Calculated properties

When tetragonal VMg4O5 (space group I4/m) (120° spiral spin structure) is calculated with GGA-PBEsol, the average distance from each atom to its closest neighbor is 2.093 Å.
We ran GGA-PBEsol on orthorhombic InAlNi2 (space group Pmma) and found that its atomic volume is 15 Å3/atom.
We ran r²SCAN on orthorhombic Rb2Cs2TeSe (space group Aem2) and found that its effective mass of electrons is 0.33 m₀.
When Nb2V2C3N (space group R-3m) is calculated with GGA-PBEsol, the formation enthalpy is -0.7 eV atom⁻¹.
We ran AK13 on monoclinic ZnBeSiGeAs4 (space group C2) (ordered variant in C2) and found that its computed energy gap is 1.4 eV.
We ran rMS-RPBEl on LaWO4 (space group C2/c) (-1% biaxial strain in the (010) plane) and found that its mean density of states in a window of roughly ±0.4 eV centred on E_F is 0.411 states/eV per atom.
When hexagonal V3Hf3GeSi2 (space group P-62m) is calculated with GGA-PBEsol, the C13 is 136.4 GPa, the C33 is 218.9 GPa, the C44 is 120.2 GPa, the maximum atom-resolved spin moment is 0.462 Bohr magnetons, the isotropic Poisson ratio (VRH) is 0.287 and the longitudinal sound velocity v_l (polycrystalline) is 5.436 km/s.
When Cu2CdGeS4 (space group P1) is calculated with r²SCAN, the computed energy gap is 0.6 eV. Measurements on Cu2CdGeS4 (orthorhombic wurtzite-like, Pmn21) find a band gap of 2.05 eV (quoted from earlier experiment).
We ran r²SCAN on monoclinic TiPbP2O8 (space group C2/m) (constrained to the CaTiP2O8 lattice) (remark: doubtful) and found that its effective mass of electrons is 2.14 m₀.
We ran r2SCAN+rVV10 on cubic C12O12Ru4S4 (space group I-43m) (pressure: 3 GPa) and found that its effective mass of electrons is 2.49 m₀.
When tetragonal AlMn3Cr2 (space group P4/mmm) is calculated with DFT-LDA, the mean density of states in a window of roughly ±0.2 eV centred on E_F is 0.726 states/eV per atom.
When monoclinic Al2Ag3Co2 (space group C2/m) (-0.8% equibiaxial strain in (001)) is calculated with r²SCAN, the distance from Ag to its farthest first-shell neighbor is 3.057 Å and the ε_zz (z normal to the (001) plane) is 1.347 %.
When orthorhombic BiAuLi2 (space group Cmcm) is calculated with PET-OMat-S (machine-learned potential), the formation enthalpy is -0.4 eV atom⁻¹.
We ran r²SCAN on WC-type molybdenum monocarbide and found that its C13 is 165.8 GPa, its C33 is 893.1 GPa, its C44 is 264.7 GPa, its isotropic Poisson ratio (VRH) is 0.219, its longitudinal sound velocity v_l (polycrystalline) is 8.978 km/s and its isotropic aggregate V_S is 5.383 km/s. When MoC (hexagonal) is measured, the Poisson's ratio is 0.204.
When TlGaF6 (space group R-3) is calculated with HSE, the atomic volume is 14 Å3/atom.
We ran HSE on Cs2CuAuCl2Br4 (space group I4/mmm) (-2% uniaxial strain along [100]) and found that its atomic volume is 33 Å3/atom.
When orthorhombic Ni8CoFe3 (space group Cmmm) (+1.5% equibiaxial strain in (001)) is calculated with GGA-PBEsol, the a-axis lattice constant is 4.987 Å, the unit cell dimension b is 14.95 Å, the length of lattice vector c is 3.453 Å, the mass per unit volume is 8.979 g/cm^3, the average distance from each atom to its closest neighbor is 2.462 Å and the d_min(Fe–first shell) is 2.460 Å.
We ran DFT-LDA on anti-CdCl2-type caesium oxide (+3% equibiaxial strain in (0001)) and found that its total energy per atom referenced to zero strain is 5.975 meV/atom and its ⟨σ_∥⟩ (tension positive) is 0.984 GPa.
We ran HSE on Cr2Pd3Pt3 (space group Fmmm) (remark: not the ground state; doubtful) and found that its formation enthalpy is -0.3 eV atom⁻¹.
When tetragonal PbZrBa2O6 (space group P4/mmm) is calculated with GGA-PBEsol (remark: doubtful), the static relative permittivity is 67.
When monoclinic Bi2Sr2O2S3 (space group C2/m) is calculated with r²SCAN, the a-axis lattice constant is 13.15 Å, the unit cell dimension b is 3.984 Å, the length of lattice vector c is 9.524 Å, the mass per unit volume is 5.808 g/cm^3, the average distance from each atom to its closest neighbor is 2.407 Å and the lattice angle β of the conventional cell is 124.2 degrees.
When cubic Zn5Ag (space group F-43m) is calculated with HSE12s, the mean density of states in a window of roughly ±0.2 eV centred on E_F is 0.225 states/eV per atom.
We ran TM on rhombohedral Sb2AsTe (space group R-3m) (constrained to the Bi2AsTe lattice) (remark: doubtful) and found that its mean density of states in a window of roughly ±0.2 eV centred on E_F is 0.607 states/eV per atom and its mean Fermi speed is 9.029 10⁵ m/s.
When orthorhombic Al6Pt5 (space group Immm) is calculated with r2SCAN+rVV10, the atomic volume is 15 Å3/atom.